Computed values

According to DFT (LDA), Ag2Au in I4/mmm has a volume of 16.4 Å³/atom.
According to TASK, hexagonal NaAgF$_{2}$ in P6$_{3}$/mmc, hexagonal has a median energy of the optical transitions of 12.27 eV.
According to PET-OMAD-S (machine-learned potential), tetragonal CsRbCa$_{2}$AsSb in P4mm, tetragonal has a volume of 37.7 Å³/atom.
At the DFT-PBEsol level, orthorhombic WTi$_{3}$C$_{4}$ in Amm2, orthorhombic (remark: without LO-TO splitting) shows a highest zone-center phonon of 764 cm-1.
At the DFT (r2SCAN) level, orthorhombic aluminium arsenate (AlAsO$_{4}$) in Cmmm, orthorhombic shows an electron effective mass of 0.33 m_e.
At the DFT (r2SCAN) level, Au2Al2SeS3 in P1 shows an electron effective mass of 0.29 m_e.
According to DFT-PBEsol, Ba2CrTeO6 in Fm-3m (remark: doubtful) has a volume of 13.5 Å³/atom.
At the PET-MAD-S 1.6 (machine-learned potential) level, tetragonal zirconium germanate (ZrGeO$_{4}$) in I4$_{1}$/a, tetragonal (+1.5% biaxial (001) strain at constant perpendicular cell length) (remark: without LO-TO splitting) shows a highest zone-center phonon of 751 cm-1. Experiment gives unstrained ZrGeO4 (I41/a) a highest zone-centre phonon of 802 cm⁻¹ (powder, Raman spectroscopy).
At the r2SCAN+D3(BJ) level, monoclinic GaSeI in C2/m, monoclinic (lattice fixed to that of AlSeI) shows a lowest optical phonon at the zone centre (negative if imaginary) of 30.50 cm⁻¹.
According to DFT-PBEsol, CaZrPbO5 in P-1 (+1.2% uniaxial strain along [100]) has a calculated band gap of 1.49 eV.
At the PET-OMat-S (machine-learned potential) level, orthorhombic Cd$_{2}$HgZnSTe$_{3}$ in Amm2, orthorhombic shows a lowest optical phonon at the zone centre (negative if imaginary) of 13.07 cm⁻¹.
At the DFT-PBEsol level, Ag2ZnSiO4 in Pc (+1.5% biaxial strain in the (001) plane) shows an energy relative to the unstrained cell of 1.898 meV/atom and a mean in-plane stress, positive in tension of 1.593 GPa.
According to DFT (r2SCAN), half-Heusler TiCoSb in F-43m (-3% uniaxial strain along [110], other dimensions held) has an energy relative to the unstrained cell of 13.06 meV/atom and a uniaxial stress, positive in tension of -8.578 GPa.
According to rSCAN, orthorhombic Ca$_{2}$SnSe$_{2}$S in Imm2, orthorhombic has a hole mass (harmonic mean over directions) of 0.263 m_e.
At the hybrid DFT (HSE06) level, hexagonal RhZn$_{2}$Al$_{6}$ in P$\bar{6}$2m, hexagonal shows an elastic constant C44 of 17.24 GPa, a Poisson's ratio (Hill average) of 0.328, a longitudinal speed of sound in a polycrystal of 5.405 km/s, a transverse speed of sound in a polycrystal of 2.736 km/s and an elastic Debye temperature of 365.9 K.
According to BLYP, tetragonal ZrTiRh in P4/nmm, tetragonal has a density of states within about 0.2 eV of the Fermi level of 0.795 states/eV per atom.
At the hybrid DFT (HSE06) level, rhombohedral Mg$_{2}$Zn$_{3}$S$_{2}$Se$_{3}$ in R3m, rhombohedral shows a calculated smallest direct gap of 2.796 eV.
At the PET-OMat-S (machine-learned potential) level, orthorhombic InGaNSb in Pmn2$_{1}$, orthorhombic (remark: doubtful: it relaxed to a cell whose proportions differ from the given one's by over 8%) shows a lowest optical phonon at the zone centre (negative if imaginary) of 33.72 cm⁻¹.
According to SevenNet-l3i5 (machine-learned potential), tetragonal LaPtGe$_{2}$Sn in I4mm, tetragonal has a volume of 22.6 Å³/atom.
According to DFT-PBEsol, tetragonal PbTe$_{2}$ in I4/mcm, tetragonal has a volume of 32.1 Å³/atom.
At the GW (G₀W₀@r2SCAN) level, monoclinic TlGaO$_{2}$Cl$_{2}$ in C2/c, monoclinic shows a calculated band gap of 3.11 eV.
At the DFT-PBEsol level, cubic Mg$_{2}$HgPb in Fm$\bar{3}$m, cubic shows a volume of 22.7 Å³/atom.
According to PET-MAD-S 1.6 (machine-learned potential), monoclinic AgBSe$_{2}$ in Cc, monoclinic (pressurized to 4 GPa) has a lowest optical phonon at the zone centre (negative if imaginary) of 33.90 cm⁻¹.
According to DFT-PBEsol, CaMg2Al6C6 in P-31m has a volume of 12.0 Å³/atom.
At the DFT (r2SCAN) level, SiN in Pnnm shows a lowest optical phonon at the zone centre (negative if imaginary) of 79.54 cm⁻¹, a mean electronic relative permittivity of 4.836 and a long-wavelength refractive index (mean over directions) of 2.199. As measured, SiN (phase not stated) has a refractive index of 2.2 (at 1550 nm, LPCVD film, nominal composition).
At the SevenNet-0 (machine-learned potential) level, L12 ZnPt3 in Pm-3m shows a lowest optical phonon at the zone centre (negative if imaginary) of 83.92 cm⁻¹.
At the hybrid DFT (HSE06) level, Ag2Ge2Si2As5P in P1 shows a density of states within about 0.4 eV of the Fermi level of 0.091 states/eV per atom and an energy of mixing from AgGeSiP3 and AgGeSiAs3 in the Cm structure of 7.130 meV/atom.
According to MACE-MPA-0 (machine-learned potential), cubic Na$_{6}$OTe$_{2}$ in Fm$\bar{3}$m, cubic has a volume of 25.1 Å³/atom.
According to hybrid DFT (HSE06), tetragonal LaSn$_{2}$Sb in P4/mmm, tetragonal has an elastic constant C33 of 67.10 GPa, an elastic constant C44 of 29.41 GPa, a Poisson's ratio (Hill average) of 0.329, a longitudinal speed of sound in a polycrystal of 3.470 km/s, a transverse speed of sound in a polycrystal of 1.750 km/s and an elastic Debye temperature of 193.5 K.
According to TPSS, cubic IrRhIn$_{2}$ in Fm$\bar{3}$m, cubic has a volume of 16.7 Å³/atom.
At the DFT (r2SCAN) level, rhombohedral InGa$_{5}$B$_{2}$Sb$_{8}$ in R3m, rhombohedral (under uniaxial strain of -3% in the [11$\bar{2}$0] direction) (remark: without LO-TO splitting) shows a highest zone-center phonon of 545 cm-1.
At the LDA (VWN) level, CuAl2Se4 in I-42m shows a calculated band gap of 0.00 eV.